Simulation summary

Hf in Fm-3m was studied in r²SCAN, where its mean density of states in a window of roughly ±0.2 eV centred on E_F equals 1.344 states/eV per atom, its ⟨v_F⟩ equals 4.633 10⁵ m/s, its Drude plasma energy ħω_p averaged over directions equals 6.095 eV, its ρ_0λ averaged over transport directions equals 6.786 10⁻¹⁶ Ω m² and its energy relative to hcp equals 86.03 meV per atom.

tetragonal IrRhAl2 in P4/mmm, tetragonal was studied in PBE, where its Debye temperature (elastic) equals 418.3 K and its ΔE_mix vs. Pm-3m IrAl and Pm-3m RhAl equals -2.313 meV per atom.

CsCl-type RuAl was studied in r²SCAN, where its mean density of states in a window of roughly ±0.2 eV centred on E_F equals 0.747 states/eV per atom, its ⟨v_F⟩ equals 5.860 10⁵ m/s, its Drude plasma energy ħω_p averaged over directions equals 8.025 eV and its ρ_0λ averaged over transport directions equals 5.566 10⁻¹⁶ Ω m².

Within PBEsol, AlB2-type YB2 in P6/mmm, hexagonal is found to have an average volume per atom of 11.8 Å³/atom. In experiments on YB2 (P6/mmm), the volume is 12.12 Å³/atom (diffraction).

Within PBE, cubic Pb4SeS3 in Pm-3m, cubic (remark: doubtful: it includes the strain energy of another functional's geometry) is found to have a ΔE_mix vs. Fm-3m PbSe and Fm-3m PbS of 9.310 meV per atom.

tetragonal Sc2SN in P4/mmm, tetragonal was studied in PBEsol, where its Voigt–Reuss–Hill shear modulus equals 104.1 GPa, its Hill-averaged Young's modulus equals 252.3 GPa, its highest zone-center phonon frequency of the computed cell equals 480.7 cm-1, its VRH Poisson's ratio equals 0.212, its polycrystalline longitudinal sound velocity equals 8.464 km s⁻¹ and its v_t (polycrystal) equals 5.117 km s⁻¹.

AgAl4 in I4/m was studied in PBEsol, where its mean density of states in a window of roughly ±0.2 eV centred on E_F equals 0.358 states/eV per atom, its Drude plasma energy ħω_p averaged over directions equals 9.467 eV, its bare in-plane plasma frequency ω_p,ab equals 9.027 eV, its Drude plasma energy ħω_p along the c axis equals 10.29 eV, its ρ_0λ averaged over transport directions equals 7.179 10⁻¹⁶ Ω m² and its ab-plane ρ × λ equals 7.986 10⁻¹⁶ Ω m².

tetragonal TiTaWAl5 in P4/mmm, tetragonal was studied in r²SCAN, where its heat of formation equals -0.26 eV/atom.

Within PBEsol, hexagonal VAl2 in P6/mmm, hexagonal is found to have an average volume per atom of 14.4 Å³/atom.

anti-CdI2-type Ta2C was studied in PBE, where its mean density of states in a window of roughly ±0.2 eV centred on E_F equals 0.230 states/eV per atom.

tetragonal TaNb2 in I4/mmm, tetragonal (cell parameters taken from TaMo2) was studied in r²SCAN, where its Debye temperature (elastic) equals 282.2 K.

rhombohedral KNO3 in R3m, rhombohedral (external pressure of 8 GPa) was studied in PBEsol+D3(BJ), where its calculated band-gap energy equals 2.94 eV.

Within WC, rock-salt BaS in Fm-3m (-2.4% biaxial strain in the (110) plane, other dimensions held) is found to have a calculated band-gap energy of 1.91 eV. Experiment gives unstrained BaS (rock salt, Fm-3m) a band gap of 3.8 eV (indirect).

Within r²SCAN, trigonal GaAl2As3 in P3m1, trigonal is found to have a calculated band-gap energy of 1.58 eV.

β-NiAl was studied in PBEsol, where its stiffness matrix element C44 equals 128.3 GPa, its VRH Poisson's ratio equals 0.302, its polycrystalline longitudinal sound velocity equals 6.785 km s⁻¹, its v_t (polycrystal) equals 3.617 km s⁻¹ and its Debye temperature (elastic) equals 529.5 K. In the lab, it shows a C44 of 112 GPa (B2, single crystal, 298 K) and a Poisson's ratio of 0.313 (polycrystal, 295 K).

Within PBEsol, hexagonal YSeH in P-6m2, hexagonal (+0.8% [11-20] uniaxial strain) is found to have a polycrystalline longitudinal sound velocity of 5.588 km s⁻¹, a v_t (polycrystal) of 3.460 km s⁻¹ and a Debye temperature (elastic) of 450.1 K.

trigonal Ru2Pt in P-3m1, trigonal was studied in PET-OMAD-S (machine-learned potential), where its Voigt–Reuss–Hill shear modulus equals 155.6 GPa, its Hill-averaged Young's modulus equals 397.1 GPa, its stiffness matrix element C11 equals 555.5 GPa, its stiffness matrix element C12 equals 206.3 GPa, its stiffness matrix element C13 equals 153.9 GPa and its stiffness matrix element C33 equals 529.6 GPa.

C15 Laves phase TaV2 was studied in PET-OMAD-S (machine-learned potential), where its average volume per atom equals 14.6 Å³/atom. In the lab, it shows a volume of 15.29 Å³/atom (diffraction).

Within PET-OMAD-S (machine-learned potential), hexagonal AgAl in P6_3/mmc, hexagonal is found to have a heat of formation of -0.09 eV/atom.

α-NiS in P6_3/mmc, hexagonal was studied in MACE-MPA-0 (machine-learned potential), where its average volume per atom equals 13.5 Å³/atom. In experiments on NiS (P63/mmc), the volume is 13.60 Å³/atom (diffraction).

Within PBEsol+SOC, tetragonal TaGa3 in I4/mmm, tetragonal (+2.4% biaxial strain parallel to (001)) is found to have a mean density of states in a window of roughly ±0.2 eV centred on E_F of 0.229 states/eV per atom and a ⟨v_F⟩ of 3.415 10⁵ m/s.

CdZnSe2 in P-4m2 was studied in Stillinger-Weber (force field), where its average volume per atom equals 25.1 Å³/atom.

NaN3 in R-3m (+3% uniaxial strain along [11-20], other dimensions held) was studied in HSE06@PBE, where its calculated lowest direct bandgap equals 5.729 eV.

InAlN2 in R-3m (-1% biaxial strain in the (0001) plane) was studied in LDA, where its calculated lowest direct bandgap equals 2.284 eV. Measurements on Al0.5In0.5N (alloy, wurtzite, P63mc) find an optical gap of 2.56 eV (film, sputtered on sapphire, degenerate n-type 10^20-10^21 cm-3, Burstein-Moss shifted).

Within PBEsol, CsCl-type AuZn (+1.6% (001) biaxial strain, out-of-plane dimension fixed) is found to have a mean nearest-neighbour distance of 2.738 angstrom, a shortest bond length from Zn to its first coordination sphere of 2.738 angstrom and a longest Zn–neighbour distance in the first coordination sphere of 2.738 angstrom.

Within MACE-MPA-0 (machine-learned potential), tetragonal AlB3N4 in P-4m2, tetragonal (-0.75% biaxial strain parallel to (100)) is found to have an E_strain of 1.765 meV per atom and a mean in-plane normal stress in the tension-positive convention of -5.454 GPa.

tetragonal Zn2SeTe in P-4m2, tetragonal (-2.4% biaxial strain parallel to (001)) was studied in PBE, where its average volume per atom equals 25.8 Å³/atom.

Within GW (G0W0 from PBE), antifluorite Na2Te (+1.6% [110] uniaxial strain) is found to have a calculated band-gap energy of 3.46 eV.

rhombohedral B2AsSb in R3m, rhombohedral was studied in PBEsol on HSE06 bands+SOC, where its isotropically averaged electron mobility μ_e at 300 K equals 684.4 cm2/V·s, its μ_e in the basal plane at 300 K equals 688.5 cm2/V·s, its electron mobility along the c axis at 300 K equals 676.0 cm2/V·s, its μ_e along the stress axis at 300 K equals 676.0 cm2/V·s, its mean transverse electron mobility (⊥ to the loading axis, 300 K) equals 688.5 cm2/V·s and its directionally averaged hole mobility at 300 K equals 3139 cm2/V·s.

Within LDA, C in Fd-3m is found to have an average volume per atom of 5.5 Å³/atom. In the lab, it shows a volume of 5.67 Å³/atom (283 K, diffraction).

rock-salt TiN was studied in PET-OMAD-S (machine-learned potential), where its polycrystalline longitudinal sound velocity equals 9.546 km s⁻¹, its v_t (polycrystal) equals 5.481 km s⁻¹ and its Debye temperature (elastic) equals 862.5 K. When it is measured, the longitudinal speed of sound is 9.4 km/s (Brillouin scattering), the transverse speed of sound is 5.72 km/s (Brillouin scattering) and the Debye temperature is 636 K (rock-salt (B1)).

Within PBEsol, alpha′-Ag3In in Pm-3m, cubic (-1% biaxial strain parallel to (001)) is found to have a ⟨v_F⟩ of 11.94 10⁵ m/s, a Drude plasma energy ħω_p averaged over directions of 8.455 eV, a bare in-plane plasma frequency ω_p,ab of 8.486 eV, a Drude plasma energy ħω_p along the c axis of 8.393 eV, a ρ_0λ averaged over transport directions of 9.035 10⁻¹⁶ Ω m² and an ab-plane ρ × λ of 8.934 10⁻¹⁶ Ω m².